Calculated properties

1. K$_{3}$Ag$_{3}$P$_{2}$ [R$\bar{3}$m]: PBEsol V/N 25.6 Å^3/atom
2. SrHOI [P6$_{3}$mc]: r2SCAN lowest ω$_{opt}$(Γ) (< 0 if imaginary) 29.61 cm^-1, mean high-frequency relative permittivity 3.254, directionally averaged long-wavelength refractive index 1.804, linear birefringence (e-ray index minus o-ray index) -0.005
3. NbWS2Te2 [P3m1]: r2SCAN+rVV10 ΔH$_{f}$ -0.66 eV/atom
4. Y$_{6}$BiO$_{12}$ [R$\bar{3}$], (11$\bar{2}$0)-plane biaxial strain: -4.5%: r2SCAN unit-cell edge length c 8.921 angstrom, D$_{calc}$ 6.155 g/cm³, nearest-neighbor distance averaged over all atoms 2.160 angstrom, shortest O nearest-neighbour distance 2.040 angstrom, distance from oxygen to the furthest atom in its first coordination sphere 2.354 angstrom, out-of-plane strain normal to (11$\bar{2}$0) 4.385 %
5. P$_{2}$SSe$_{2}$ [R$\bar{3}$m]: M06-SX theoretical bandgap energy 0.73 eV
6. H$_{3}$BOF$_{4}$ [P$\bar{1}$]: LDA theoretical smallest direct gap 7.751 eV
7. alpha-Si$_{3}$N$_{4}$, (11$\bar{2}$0)-plane biaxial strain: +4.5%: PET-OMat-S (machine-learned potential) V/N 11.3 Å^3/atom; vs experimental value: unstrained Si3N4 (P31c): volume = 10.49 Å³/atom (diffraction)
8. Hf$_{3}$FeCo$_{2}$Pt$_{6}$ [C2/m]: r2SCAN+rVV10 average DOS within approximately ±0.4 eV of the Fermi level 0.459 states/eV per atom, DOS spin polarization near E$_{F}$ -56.50 %, maximum spin magnetic moment on a single atom 2.680 μ_B
9. Ba6SrCa2Zn3 [Cmm2], +3% biaxial strain in the (001) plane: PBEsol average DOS within approximately ±0.4 eV of the Fermi level 1.201 states/eV per atom, average in-plane stress (tensile positive) 0.890 GPa
10. GaAlB2N4 [Amm2], -1.5% biaxial strain in the (001) plane: PET-OMat-S (machine-learned potential) energy relative to the unstrained structure 5.526 meV/atom, average in-plane stress (tensile positive) -7.182 GPa
11. Ca$_{2}$SeS$_{2}$ [C2/m]: r2SCAN lowest ω$_{opt}$(Γ) (< 0 if imaginary) 46.61 cm^-1
12. MgHgS$_{2}$ [P$\bar{4}$m2], under uniaxial strain of -3% in the [100] direction, other dimensions fixed: r2SCAN energy relative to the unstrained structure 6.453 meV/atom, σ$_{uniaxial}$ (tensile > 0) -2.810 GPa
13. BaZnO$_{2}$ [Cmcm], (001)-plane biaxial strain: -1.5%: LDA theoretical smallest direct gap 2.625 eV
14. Mg$_{2}$Hg$_{2}$S$_{3}$Se [R3m]: PBEsol (remark: without LO-TO splitting) highest phonon wavenumber at q = 0 (without LO–TO splitting) 353 cm^-1
15. FrIrF$_{6}$ [R$\bar{3}$]: r2SCAN+rVV10 theoretical bandgap energy 0.33 eV
16. RbMg$_{4}$P$_{2}$As [P4/mmm]: LDA electron effective mass m* 0.35 m₀